Formula  Space group  System  Method  Remark  Result  experiment
H8CdCuO4Cl4  P-1  neutral H-site vacancy (VH) (site 3 of 4), 36-atom host supercell, chemical potentials taken from the elemental phases  r2SCAN meta-GGA  doubtful: it includes the strain energy of another functional's geometry  ΔE_f 2.60 eV  -
GaNbO4  Pnc2  -  HSE06 hybrid DFT  -  unit-cell parameter a 4.911 Å; lattice constant b 4.645 Å; unit cell dimension c 5.579 Å; theoretical density 5.915 g/cm3; average distance from each atom to its closest neighbor 1.907 Å; smallest interatomic separation 1.870 Å  -
magnesium vanadium chloride (MgV2Cl6)  C2/m  two-dimensional structure, 2 layers thick  HSE12  not the ground state  maximum local spin moment 2.653 μ_B  -
high-pressure clinoenstatite (MgSiO3)  -  Ga incorporated on the Mg sublattice (GaMg) (site 1 of 2), 1 of 12 replaced  DFT-LDA  doubtful: it includes the strain energy of another functional's geometry  substitution energy 5.25 eV  -
lead cadmium tin sulfide (Pb2CdSn2S5)  R-3m  (11-20) surface, 4.1 Å thin film  HSE03  -  CBM depth below vacuum 3.07 eV  -
V5S4  I4/m  -  DFT (PBEsol)  -  unit-cell parameter a 8.861 Å; unit cell dimension c 3.117 Å; theoretical density 5.197 g/cm3; average distance from each atom to its closest neighbor 2.321 Å; mean nearest-neighbour (NN) distance of vanadium for a coordination number of 7 2.445 Å  a = 8.988, c = 3.224 Å (diffraction)
calcium zinc germanide (CaZn3Ge2)  C2/m  (100) surface, 14.4 Å thin film  vdW-DF2  -  electronic DOS in a window of about ±0.2 eV centered on the Fermi energy 0.326 states/eV per atom  -
ZrTi6Sb6  P6/mmm  -  r2SCAN meta-GGA  -  electronic DOS in a window of about ±0.4 eV centered on the Fermi energy 0.532 states/eV per atom  -
Cd3Zn2S4Te  C2  Au substituting for Cd (site 1 of 3), 1 in 9  HSE06 hybrid DFT  -  calculated occupied-unoccupied gap 0.000 eV  -
palladium aluminum silicide (PdAl4Si)  R-3m  (11-20) surface, 8.5 Å thin film  mTASK  -  workfunction 4.18 eV  -
ScAu2Zn  Fm-3m  -  DFT (PBEsol)  -  calculated energy gap 0.00 eV  -
yttrium indium oxide (Y2In4O9)  Cm  -  TM  doubtful: it includes the strain energy of another functional's geometry  formation energy referenced to the C2/m phases of Y2O3 and In2O3 -2.924 meV per atom  -
InZr4C2Se  P-6m2  neutral Zr-site vacancy (VZr) (site 2 of 2), 32-site supercell  r2SCAN meta-GGA  -  electronic DOS in a window of about ±0.4 eV centered on the Fermi energy 0.350 states/eV per atom  -
Sc8Ru6CoRh  Cmmm  -  DFT (PBEsol)  -  electronic DOS in a window of about ±0.4 eV centered on the Fermi energy 0.774 states/eV per atom; formation energy referenced to the I4/mmm phases of Sc4Ru3Co and Sc4Ru3Rh 0.358 meV per atom  -
Pd-Au-In compound PdAu3In  Cmcm  -  optPBE-vdW  -  calculated energy gap 0.00 eV  -
LaBiO2Se  P21/m  (010) surface, 6.1 Å film  r2SCAN+D4  -  ionisation energy 4.47 eV  -
InSn3  I4/mmm  (100) surface, 4.7 Å film  HISS  doubtful  electronic DOS in a window of about ±0.2 eV centered on the Fermi energy 0.369 states/eV per atom  -
ZrCu5Al7  C2  neutral Cu vacancy (next to 7 Al and 3 Cu), 26-atom cell  DFT-LDA  -  electronic DOS in a window of about ±0.4 eV centered on the Fermi energy 0.267 states/eV per atom  -
Nb-Pt-Pd compound Nb2PtPd9  P4/mmm  neutral Pd-site vacancy (VPd) (site 3 of 4), 24-site supercell  M11-L  -  electronic DOS in a window of about ±0.4 eV centered on the Fermi energy 0.800 states/eV per atom  -
cesium molybdenum bromide (Cs2MoBr6)  Fm-3m  In incorporated on the Mo sublattice (InMo), 1 of 4 replaced  r2SCAN+D3(BJ)  -  electronic DOS in a window of about ±0.4 eV centered on the Fermi energy 0.285 states/eV per atom; spin polarization around the Fermi energy 92.38 %; total spin magnetic moment of the cell 5 μ_B; maximum local spin moment 1.405 μ_B  -
Sc2Co6B  Fm-3m  neutral Co-on-B antisite, 36-atom cell  r2SCAN meta-GGA  -  electronic DOS in a window of about ±0.4 eV centered on the Fermi energy 0.618 states/eV per atom; spin polarization around the Fermi energy -74.39 %; total spin magnetic moment of the cell 22.82 μ_B; maximum local spin moment 1.946 μ_B  -
Mg-Y-Pt compound Mg4YPt5  P4/mmm  (101) surface, 9.8 Å thin film  HSE06 hybrid DFT  -  workfunction 3.80 eV  -
Al7P5As2  R3m  neutral O at an interstitial site (O(i)), 56-site supercell  HSE06 hybrid DFT  -  calculated widest band gap in the vicinity of the Fermi level 1.838 eV; calculated occupied-unoccupied gap 1.838 eV  -
MgS2O7  P-1  Sb incorporated on the Mg sublattice (SbMg) (site 1 of 2), doped with 25% antimony  HLE17  -  total spin magnetic moment of the cell 1 μ_B; maximum local spin moment 0.463 μ_B  -